Simulation summary

DFT-PBEsol gives tetragonal CaZnGa6 (P4/mmm) a formation energy of -0.14 eV per atom. DSH+SOC predicts that monoclinic Zr3N4 (C2/m) has a calculated band gap of 1.87 eV. Experiment gives Zr3N4 (cubic Th3P4 type, I-43d) a band gap of 1.6 eV (direct; spectroscopy combined with theory, soft X-ray spectroscopy). DFT-r2SCAN gives AlB2-type ScB2 (P6/mmm) (+0.8% (0001) biaxial strain) a volume of 10.2 Å³ per atom. In the lab, unstrained ScB2 (P6/mmm) shows a volume of 10.08 Å³/atom (diffraction). SCAN gives tetragonal BeMgSn2P4 (I-42m) a volume of 22.2 Å³ per atom.